Calculated properties

We ran PET-MAD-S 1.6 (machine-learned potential) on AlY3N4 in Cmmm (Imma ordering) and found that its ΔHf is -1.6 eV/atom.
We ran GGA-PBEsol on AlGaO3 in R3 and found that its atomic volume is 9 Å3/atom.
When CsAgCl2 in Cmcm is calculated with revPBE+D3(BJ), the electron band mass is 0.41 m0.
When MAX-phase GaV2N (ε_[0001] = +1%, uniaxial) is calculated with AM05, the calculated VBM–CBM gap is 0.0 eV.
When Cd2SSe in P3m1 is calculated with GGA-PBEsol (remark: without LO-TO splitting), the top zone-centre optical mode is 263 1/cm.
We ran mBJ on Al2GaP2As in P3m1 and found that its calculated VBM–CBM gap is 1.9 eV.
We ran DFT-LDA on Hf2CaSrO6 in P4/mmm (external pressure of 8 GPa) and found that its ΔV/V0 is -3.790 %.
We ran DFT-LDA on B1 lithium bromide and found that its ⟨ε∞⟩ is 3.693, its directionally averaged long-wavelength refractive index is 1.922 and its ne − no is 0.000. As measured, LiBr (Fm-3m) has an electronic permittivity of 3.17 and a refractive index of 1.784 (at 589 nm, 298 K).
We ran GGA-PBE on silver aluminate in R3m and found that its electron band mass is 0.31 m0.
We ran GGA-PBEsol on Mg3Zn5O8 in Cm (-0.75% biaxial strain in the (100) plane) and found that its hole conductivity effective mass (directional harmonic mean) is 0.713 m0, its energy relative to the unstrained structure is 0.947 meV per atom and its mean in-plane stress σ∥ (positive = tensile) is -1.565 GPa.
We ran PW91 on Ge7C in Amm2 and found that its atomic volume is 21 Å3/atom.
When Co3Pt2Fe2 in I4/mmm is calculated with MACE-MPA-0 (machine-learned potential), the ΔHf is 0.0 eV/atom.
When PtCo in Pm-3m is calculated with RPBE, the density of states N(E) averaged over approximately EF ± 0.2 eV is 1.623 states/eV per atom, the mean Fermi speed is 2.456 10⁵ m/s, the spin polarization ratio near the Fermi energy is -87.95 % and the maximum local spin moment is 2.009 μ_B. In the lab, PtCo (CuAuI type, P4/mmm) shows an ordered moment of 1.6 μB (for Co, ordered).
When TaGaC2 in P63mc is calculated with PET-OMat-S+D3(BJ) (machine-learned potential), the lowest optical-branch frequency at the BZ center (negative for an imaginary mode) is 49.65 1/cm.
When h-BN-type magnesium oxide (biaxially strained by -0.8% in the (11-20) plane) is calculated with rigid-ion Morse (force field), the energy relative to the unstrained structure is 0.631 meV per atom and the mean in-plane stress σ∥ (positive = tensile) is -1.113 GPa.
When vanadium(II) chloride in C2/m (biaxially strained by -1% in the (001) plane) is calculated with PBE+D3(BJ), the calculated VBM–CBM gap is 1.4 eV.
When TiTaCSi in R3m is calculated with PET-OMat-S (machine-learned potential), the Voigt–Reuss–Hill shear modulus is 41.64 GPa, the E_VRH is 115.6 GPa, the single-crystal elastic constant C11 is 251.1 GPa, the single-crystal elastic constant C12 is 120.1 GPa, the single-crystal elastic constant C13 is 134.1 GPa and the single-crystal elastic constant C33 is 283.3 GPa.
We ran PET-OMAD-S (machine-learned potential) on a two-dimensional crystal of zirconium monochloride (-0.8% in-plane biaxial strain) and found that its energy relative to the unstrained structure is 1.124 meV per atom and its average in-plane stress σ2D (+ tensile, − compressive) is -0.896 N/m.
We ran PBE+D3(BJ) on zirconium tetrachloride in P2/c (biaxially strained by +1.5% in the (010) plane) and found that its ε(0) is 6.
We ran HSE on trigonal selenium and found that its calculated smallest valence-to-conduction band gap at the same k-point is 1.112 eV. Experiment gives it a smallest direct gap of 1.95 eV (at an unstated temperature).
We ran r2SCAN+rVV10 on NbHfSr2O6 in P4/mmm and found that its atomic volume is 13 Å3/atom.
We ran PET-MAD-S 1.6 (machine-learned potential) on In2ScYN4 in Cm (biaxially strained by +1% in the (100) plane) and found that its atomic volume is 13 Å3/atom.
We ran GGA-PBEsol on Pt7ZrSi5Ge3 in Pm and found that its theoretical density is 11.93 g/cm³, its average nearest-neighbor distance is 2.483 Å, its lattice parameter along the a axis is 6.086 Å, its unit-cell parameter b is 3.564 Å, its lattice parameter c is 11.71 Å and its lattice angle β of the conventional cell is 95.99 deg.
When Zr3NbO8 in I4/mmm (external pressure of 1.5 GPa) is calculated with GGA-PBEsol, the calculated VBM–CBM gap is 0.0 eV.